Q: What does rVV10 give for Ca3Ga3Ge2SbO14 (space group P321, No. 150) (on the lattice of Sr3Ga3Ge2SbO14)?
A: The calculated bandgap energy is 2.80 eV.

Q: What does HSE06 give for cobalt platinum nitride (Co3PtN) (space group Pm-3m, No. 221) (+2% biaxial strain in the (001) plane, other dimensions held)?
A: The calculated bandgap energy is 0.00 eV.

Q: What does GAM give for SrCO3 (space group R3m, No. 160)?
A: The calculated bandgap energy is 4.38 eV.

Task: estimate the HSE06+D3(BJ) result for SbP3O4F4 (space group P1, No. 1) (on the lattice of SbAs3O4F4).
Answer: calculated bandgap energy 4.61 eV

Q: What does r2SCAN+D3(BJ)-ATM give for Au3SF2 (space group Immm, No. 71) (+2.4% uniaxial strain along [100], other dimensions held)?
A: The calculated bandgap energy is 0.00 eV.

Q: What does EV93 give for BaBiBS4 (space group C2/m, No. 12)?
A: The calculated bandgap energy is 2.36 eV.
Experimentally, it has a band gap of 2.34 eV (experimental value quoted from Geng et al.).

Q: What does DD-RSH-CAM give for ordered Mg0.5Zn0.5Te (space group P-4m2, No. 115) (4 + 4 superlattice)?
A: The calculated bandgap energy is 2.96 eV.

Q: What does HSE06 give for MoRu intermetallic (space group Pm-3m, No. 221)?
A: The calculated bandgap energy is 0.00 eV.
Experimentally, Mo0.5Ru0.5 (alloy) has a band gap of 0 eV (a metal, no gap).

Q: What does HISS give for ordered GaP0.6Sb0.4 (space group R3m, No. 160) (+1% biaxial strain in the (11-20) plane)?
A: The calculated bandgap energy is 0.50 eV.

Q: What does HSE03+SOC give for HfGe2 (space group Cmcm) (-2% uniaxial strain along [001])?
A: The calculated bandgap energy is 0.00 eV.
When unstrained HfGe2 (Cmcm) is measured, the band gap is 0 eV (a metal, no gap).

Task: estimate the GGA-PBEsol result for lithium oxide (LiO8) (space group Cm, No. 8) (at 1.5 GPa).
Answer: calculated bandgap energy 0.00 eV

Task: estimate the HSE06 result for magnesium indium selenide (MgIn2Se4) (space group I-42m, No. 121).
Answer: calculated bandgap energy 1.99 eV

Task: estimate the LDA result for LiGaSTe (space group Cc, No. 9).
Answer: calculated bandgap energy 1.94 eV

Task: estimate the rVV10 result for Ta5VSe4 (space group Cmmm).
Answer: calculated bandgap energy 0.00 eV

Task: estimate the HSE06 result for Ru2InSn intermetallic (space group P4/mmm, No. 123).
Answer: calculated bandgap energy 0.00 eV

Q: What does HSE06 give for VWAl (space group Cmcm)?
A: The calculated bandgap energy is 0.00 eV.